r²SCAN run on tetragonal ScSb2S4I [P4/mmm] finished: volume per atom = 31.7 Å3/atom
PET-OMat-S (machine-learned potential) run on rhombohedral ordered Sc0.4In0.4Ga0.2N [R3m], [0001] axis strained uniaxially by +2% finished: volume per atom = 11.9 Å3/atom
vdW-DF run on cubic Li2RhAl [F-43m], [110] axis strained uniaxially by +3.6% finished: volume per atom = 14.4 Å3/atom; vs expt.: unstrained Li2RhAl (F-43m): volume = 13.57 Å³/atom (diffraction)
PET-OMAD-S (machine-learned potential) run on cubic AuSn3 [Fm-3m] finished: volume per atom = 23.7 Å3/atom
SevenNet-l3i5 (machine-learned potential) run on rhombohedral lithium metathioborate (LiBS2) [R3m], at 2 GPa finished: volume per atom = 14.4 Å3/atom
PET-MAD-S 1.6 (machine-learned potential) run on monoclinic ordered GaP0.25As0.5Sb0.25 [Pm] finished: volume per atom = 23.6 Å3/atom
MACE-MPA-0+D3(BJ) (machine-learned potential) run on tetragonal BaPbTi2O6 [P4/mmm], (110)-plane biaxial strain: +1% finished: volume per atom = 12.8 Å3/atom
r²SCAN run on monoclinic ordered Sn0.5GeSi1.5N4 [Pm], at 10 GPa finished: volume per atom = 11.3 Å3/atom
GGA-PBE run on TaVO5 [I4mm] finished: volume per atom = 17.4 Å3/atom; vs expt.: TaVO5 (Pnma): volume = 16.19 Å³/atom (diffraction)
CHGNet 0.3.0 (machine-learned potential) run on monoclinic CSi2 [C2/m], (100)-plane biaxial strain: -1.6% finished: volume per atom = 13.0 Å3/atom
GGA-PBEsol run on Ti2CN [R-3m] finished: volume per atom = 9.6 Å3/atom
BLYP run on hexagonal NaCdP [P6_3mc] finished: volume per atom = 27.6 Å3/atom
PBE+D3(BJ) run on tetragonal silver aluminum oxide (AgAlO2) [P4/mmm] finished: volume per atom = 12.2 Å3/atom; vs expt.: AgAlO2 (P63/mmc): volume = 11.09 Å³/atom (diffraction)
PBE+D3(BJ) run on monoclinic BiSbSeTe2 [Cm], (001)-plane biaxial strain: +4.5% finished: volume per atom = 32.1 Å3/atom
GGA-PBE run on MgSnTa2O8 [Amm2] finished: volume per atom = 14.1 Å3/atom
GGA-PBEsol run on trigonal PbHf3C3Sn [P3m1], at 6 GPa finished: volume per atom = 17.7 Å3/atom